{"compound": "trigonal ZnCdMgO3", "space_group": "P3m1", "method": "mBJ", "computed widest gap in the density of states around E_F [eV]": 2.802, "computed gap between the highest occupied and lowest unoccupied levels [eV]": 2.802}
{"compound": "orthorhombic SnHf3O8", "space_group": "Immm", "method": "DFT-r2SCAN", "computed widest gap in the density of states around E_F [eV]": 3.403, "computed gap between the highest occupied and lowest unoccupied levels [eV]": 3.403}
{"compound": "trigonal Sn3SSe5", "space_group": "P3m1", "observed": "Sn3SSe5 (alloy, P-3m1): optical gap = 1.41 eV (300 K, piezoreflectance)", "method": "DFT (LDA)", "computed widest gap in the density of states around E_F [eV]": 0.314, "computed gap between the highest occupied and lowest unoccupied levels [eV]": 0.314}
{"compound": "monoclinic Al4InSb5", "space_group": "Cm", "system": "S at the Sb position (S(Sb)) (site 5 of 5), site fraction 1/15", "method": "DFT-HSE06", "computed widest gap in the density of states around E_F [eV]": 0.516, "computed gap between the highest occupied and lowest unoccupied levels [eV]": 0.000}